First-principles data

Formula; Space group; System; Method; Remark; Result; experiment
K1 La1 O6 Sn2; No. 123; +3% axial strain along [001] at fixed cross-section; PBE+D3(BJ); -; hole mass (harmonic mean over directions) 2.097 m_e; -
Na1 O1; No. 189; -; PBE; -; volume 12.8 Å³ per atom; volume 12.48 Å³/atom (diffraction)
Co3 Ga1 Ho3; No. 63; -; PBE; -; energy of formation -0.37 eV per atom; -
δ-WN; P-6m2; -1.6% biaxial strain in the (0001) plane; SevenNet-l3i5 (machine-learned potential); -; "energy relative to the unstrained cell 10.64 meV/atom; mean in-plane stress, positive in tension -10.43 GPa"; -
ZrTi2NiSi4; Pm; -; PET-OMat-S (machine-learned potential); -; bulk modulus 117 GPa; -
Br3 Cs1 V1; No. 194; +4.5% equibiaxial strain in (101̄0); PBEsol; not the ground state; "lattice constant c 6.673 Å; density 4.290 g/cm³; mean distance to the nearest neighbour 2.830 Å; shortest distance from Cs to its first shell of neighbours 3.675 Å; longest distance from Cs to its first shell of neighbours 4.108 Å; strain normal to the (10-10) plane -2.285 %"; unstrained Br3 Cs1 V1 (P63/mmc): a = 7.57, c = 6.32 Å (diffraction)
Nb1 Si2 Ti1; No. 25; -; PBEsol; -; energy of formation -0.52 eV per atom; -
Mn1 O3 Sb1; No. 160; -3% equibiaxial strain in (0001); RPBE; -; largest spin moment on one atom 3.673 μB; -
cubic SrTiO3; Pm-3m; +2.4% uniaxial strain along [111]; SevenNet-l3i5+D3(BJ) (machine-learned potential); -; volume 12.2 Å³ per atom; unstrained SrTiO3 (Pm-3m): volume 11.91 Å³/atom (diffraction)
O4 Ta1 Y1; No. 115; -; MACE-MPA-0 (machine-learned potential); -; volume 11.7 Å³ per atom; O4 Ta1 Y1 (P2/c): volume 12.21 Å³/atom (diffraction)
Ag3 Na3 Se4 Tl2; No. 8; -; HSE06@PBE; -; calculated smallest direct gap 1.657 eV; -
Al3 Fe2 Ga3; No. 10; -; PET-OMat-S (machine-learned potential); -; volume 15.9 Å³ per atom; -